Calculated properties

crystal & space group & case & theory & remark & result & experiment \\
\hline
GeSi5C6 & P3m1 & - & HSE06@PBE & - & computed direct band gap 4.142 eV & - \\
L10 NiFe & - & - & DFT-r2SCAN & doubtful: it includes the strain energy of another functional's geometry & ΔE_f -0.10 eV/atom & - \\
boron phosphide & P-6m2, no. 187 & - & optB88-vdW & - & mean atomic volume 16.3 Å³/atom & BP (F-43m): volume 11.68 Å³/atom (diffraction) \\
Cd₄SSeTe₂ & Pm, no. 6 & P = 1.5 GPa & DFT-PBE & - & lattice constant a 6.214 Å; b 4.422 Å; unit-cell parameter c 8.871 Å; ρ 5.557 g/cm3; average nearest-neighbor distance ⟨d_NN⟩ 2.640 Å & - \\
Ba2ZnMoO6 & Fm-3m & - & DFT-PBEsol & - & minimum optical phonon frequency ω_min at the Γ point (imaginary modes negative) 117.9 1/cm; relative permittivity ε_r (electronic contribution, averaged over directions) 5.401; directionally averaged long-wavelength refractive index 2.324; optical birefringence (extraordinary minus ordinary) 0.000 & - \\
monoclinic zirconia & P2₁/c, no. 14 & biaxially strained by -0.75% in the (010) plane & DFT (LDA) & - & energy relative to the unstrained structure 1.054 meV atom⁻¹; mean in-plane stress σ_∥ (positive = tensile) -1.708 GPa & - \\
Sc₃CoC₄ & Immm, no. 71 & - & DFT-PBE & - & mean atomic volume 11.1 Å³/atom & volume 11.11 Å³/atom (293 K, diffraction) \\
Th₂Co₁₇ & R-3m, no. 166 & - & DFT-r2SCAN & - & magnetization M 1.35 μB/atom & saturation moment per atom 1.27 μB (Th2Zn17 type, 0 K) \\
TiNbGeSi3 & C2 & +0.5% uniaxial strain along [100] & DFT-PBEsol & - & lattice constant a 4.849 Å; b 8.329 Å; unit-cell parameter c 4.946 Å; ρ 5.671 g/cm3; average nearest-neighbor distance ⟨d_NN⟩ 2.557 Å; shortest Si–neighbor distance in the first coordination shell 2.541 Å & - \\
gallium telluride & - & sheet & DFT-PBEsol & - & mean 2D Young's modulus 58.67 N/m & - \\
SrCd2As2 & P-3m1 & +3% uniaxial strain along [1-100] & DFT-PBEsol & - & strain averaged over the two transverse directions -0.732 % & - \\
Mn₆SnGe & P4/mmm, no. 123 & - & SevenNet-l3i5 (machine-learned potential) & not the ground state & minimum optical phonon frequency ω_min at the Γ point (imaginary modes negative) 110.9 1/cm & - \\
SiSn & P63mc & - & DFT (LDA) & - & G_Hill 39.52 GPa; aggregate Young's modulus Y (VRH) 98.51 GPa; total energy with respect to the Pmma structure 4.68 meV atom⁻¹; ν (Hill average) 0.246; Vickers hardness predicted by an empirical model 5.967 GPa; v_L (polycrystal) 5.042 km s⁻¹ & - \\
titanium tribromide & - & sheet, +1.5% uniaxial strain along the shortest lattice vector, other dimensions fixed & DFT-r2SCAN & - & VBM depth below vacuum 5.21 eV & - \\
21R-silicon carbide & - & ε = +1% along [0001], all other strain components zero & DFT-PBEsol & - & computed direct band gap 2.837 eV & unstrained SiC (cubic, F-43m): smallest direct gap 6.0 eV (300 K) \\
W₂S₃Se & - & sheet & DFT (LDA) & - & directionally averaged hole effective mass (harmonic mean) 0.429 m_e & - \\